Simulation summary

1. tetragonal InCd2SbO2 in I4/mmm: MACE-MPA-0 (machine-learned potential) formation energy from the elements -0.7 eV/atom
2. niobium disulfide, two-dimensional (2D) nanosheet: PBE work function 6.1 eV
3. monoclinic In2GeSiO7 in Cm: PBE (remark: doubtful) hole conductivity effective mass (directional harmonic mean) 2.327 m_0
4. hexagonal ordered Ta0.5Nb0.5Co3 in P-6m2, under biaxial strain of -1.2% in the (0001) plane: PET-MAD-S 1.6 (machine-learned potential) average volume per atom 11 Å3/atom
5. monoclinic Hf2SSe2Te in Cm: LDA (remark: doubtful: it includes the strain energy of another functional's geometry) formation energy from the elements -1.3 eV/atom
6. TiAl2 in Cmmm, -3.6% biaxial strain in the (001) plane: EAM (force field) strain-induced change in total energy 28.61 meV atom⁻¹, half-trace of the in-plane stress tensor (compression negative) -8.179 GPa
7. triclinic Zr2N2O in P1, under uniaxial strain of -3% in the [001] direction: PBEsol CBM effective mass 0.88 m_0
8. ZrHfN2 in Pmmn: PBE average volume per atom 12 Å3/atom
9. ZrTiN2 in R-3m, +0.8% biaxial strain in the (0001) plane: PET-MAD-S 1.6 (machine-learned potential) average volume per atom 11 Å3/atom
10. cubic PtAsCu6 in Fm-3m: PET-OMat-S (machine-learned potential) bulk modulus K 151 GPa
11. orthorhombic Cu2CsBr3 in Cmcm: PBEsol0 computed direct band gap 3.683 eV [experimental value: optical gap = 3.89 eV (powder, photoluminescence excitation peak at room temperature)]
12. monoclinic SnGeSi in Cm: PBE (remark: doubtful: the gap is so narrow that the bands may be crossed or inverted) computed direct band gap 0.019 eV
13. hexagonal PbScPBr2 in P-6m2: LDA average volume per atom 34 Å3/atom
14. tetragonal strontium titanate, under biaxial strain of -2% in the (001) plane: LDA CBM effective mass 0.62 m_0 [experimental value: unstrained SrTiO3 (I4/mcm): electron mass = 1.5 m_e (single crystal, quantum oscillations)]
15. cubic HfO2 in Fm-3m: HSE06 computed direct band gap 5.324 eV [experimental value: HfO2 (monoclinic, P21/c): smallest direct gap = 5.61 eV (powder, 300 K, diffuse reflectance)]
16. cubic Ta2Sn2O7 in Fd-3m: LDA (remark: doubtful: it includes the strain energy of another functional's geometry) formation energy from the elements -2.6 eV/atom
17. rhombohedral SnZn2SiO6 in R3, under biaxial strain of +2.4% in the (0001) plane: PET-MAD-S 1.6 (machine-learned potential) average volume per atom 10 Å3/atom
18. orthorhombic W2NbTaS8 in Pmm2, under biaxial strain of +4.5% in the (010) plane: PBE+D3(BJ) average volume per atom 19 Å3/atom
19. α-quartz silica in P3221, under biaxial strain of -1% in the (0001) plane: RPBE average volume per atom 14 Å3/atom [experimental value: unstrained SiO2 (P3121): volume = 12.58 Å³/atom (diffraction)]
20. CaMg2Bi2 in P-3m1, +1.5% uniaxial strain along [0001]: r2SCAN hole conductivity effective mass (directional harmonic mean) 0.156 m_0, strain-induced change in total energy 1.234 meV atom⁻¹, uniaxial stress (tension positive) 0.905 GPa [experimental value: unstrained CaMg2Bi2 (P-3m1): hole mass = 0.46 m_e (single crystal, density-of-states mass from room-temperature Seebeck and Hall data)]
21. MoWSeTe3, two-dimensional (2D) nanosheet: HSE06 (remark: doubtful) ionization energy 5.1 eV
22. HfGeO4 in P-4m2: PBE (remark: without LO-TO splitting) ω_max(Γ) 704 cm⁻¹
23. hexagonal Cu5Ni4Co in P-6m2, at 10 GPa: PBE net magnetization 0.2 μ_B/atom
24. SiGe in P-3m1, +2.4% biaxial strain in the (11-20) plane: BLYP (remark: without LO-TO splitting) ω_max(Γ) 434 cm⁻¹ [experimental value: Si0.5Ge0.5 (diamond-type random alloy, Fd-3m): highest zone-centre phonon = 490 cm⁻¹ (film, 300 K, Raman scattering)]
25. monoclinic ordered Ga0.5Al0.5N in Pm: PBE formation energy from the elements -0.9 eV/atom
26. Si2P2O in Cmc21, +2% biaxial strain in the (001) plane, other dimensions held: HSE06 computed direct band gap 2.708 eV
27. triclinic Mg4SiGe3N8 in P1: PBE formation energy from the elements -0.6 eV/atom
28. WMoTe4, sheet: PBE conduction band minimum below the vacuum level 3.7 eV
29. monoclinic Ni2PtPdSi4 in Pm, under uniaxial strain of +3% in the [010] direction: PBEsol average volume per atom 13 Å3/atom
30. In6AlP3Sb4 in R3m, at 1 GPa: PET-OMat-S (machine-learned potential) softest optical mode frequency at q = 0 (negative if unstable) 21.46 cm⁻¹
31. NbMoS4, sheet: PBEsol density of states within about 0.2 eV of the Fermi energy 0.487 states/eV per atom
32. LiAuTe in Fddd: PBE formation energy from the elements -0.5 eV/atom